Computed values

## La2 S2 Se1 (space group Immm, no. 71)
PBEsol results
cell volume per atom: 32 Å3/atom

## epsilon-InSe (space group P6̄m2, no. 187), +0.5% [112̄0] uniaxial strain
r²SCAN+D3(BJ) results
unit-cell parameter a: 4.023 Å
length of lattice vector c: 16.85 Å
crystallographic density Dx: 5.431 g/cc
average nearest-neighbour interatomic distance: 2.643 Å
minimum first-shell coordination distance d_min of In: 2.643 Å
maximum first-shell bond length around indium: 2.786 Å
expt.: unstrained InSe (P-6m2): a = 4.005, c = 16.64 Å (X-ray diffraction); unstrained InSe (phase not stated): density = 5560 kg/m³

## La2 Mg2 N1 Sb2 (space group I4/mmm, no. 139)
LDA results
cell volume per atom: 23 Å3/atom

## As2 In4 N1 P1 (space group Cm, no. 8), +2% [001] uniaxial strain
PBEsol results
E_strained − E_unstrained: 2.074 meV/atom
uniaxial stress σ (positive in tension): 1.404 GPa

## Br3 F1 H1 Rb5 (space group Cm, no. 8)
SevenNet-l3i5 (machine-learned potential) results
Voigt–Reuss–Hill shear modulus: 6.72 GPa
E_VRH: 17.13 GPa
Poisson's ratio from the Hill-averaged bulk and shear moduli: 0.275
vL (polycrystal): 2.678 km s⁻¹
S-wave velocity of the polycrystalline material: 1.491 km s⁻¹
ΘD (elastic): 147.3 K

## As1 B4 P2 Sb1 (space group Amm2, no. 38)
PET-OMat-S (machine-learned potential) results
cell volume per atom: 14 Å3/atom

## HP1-SiS₂ (space group P2₁/c, no. 14)
LDA results
cell volume per atom: 22 Å3/atom
expt.: SiS2 (I-42d): volume = 21.34 Å³/atom (diffraction)

## 3R-TaSe₂, under an applied pressure of 2 GPa
r²SCAN+D3(BJ) results
volumetric change: -4.153 %

## YNi2In (space group P63/mmc)
r²SCAN results
phonon contribution to the basal-plane electrical resistivity at 300 K: 19.61 uOhm cm
300 K lattice-scattering resistivity along c: 32.72 uOhm cm
electron-phonon coupling parameter: 0.400
electron MFP at 300 K: 5.344 nm

## Sr2FeH6 (space group Fm-3m)
PBEsol results
K0: 55 GPa

## Al3 Ga4 P7 (space group R3m, no. 160), same cell size and shape as Ga₄Al₃As₇
TM results
calculated bandgap: 1.5 eV

## Ni2Te (space group P63/mmc)
PBEsol results
lowest Γ-point phonon frequency excluding acoustic modes (imaginary reported as negative): 88.25 cm^-1

## In1 Nb1 Rh2 Ta1 (space group Cmcm, no. 63)
r²SCAN results
density of states N(E) averaged over approximately EF ± 0.4 eV: 0.718 states/eV per atom
largest normal-mode wavenumber at the simulation cell's Brillouin-zone center: 254.1 cm^-1
mixing energy relative to Ta₂Rh₂In and Nb₂Rh₂In in the I4/mmm structure: 2.266 meV/atom

## Cs1 Ge2 K1 Pd1 (space group P6̄m2, no. 187)
HSE06 results
remark: without LO-TO splitting
highest Γ-point phonon frequency: 394 cm^-1

## Cl1 La1 Te1 (space group P6₃mc, no. 186)
PET-OMAD-S+D3(BJ) (machine-learned potential) results
K0: 51 GPa

## Al1 Ga1 N3 Sc1 (space group Imm2, no. 44), +1.5% [010] uniaxial strain
revPBE0 results
calculated lowest direct bandgap: 4.157 eV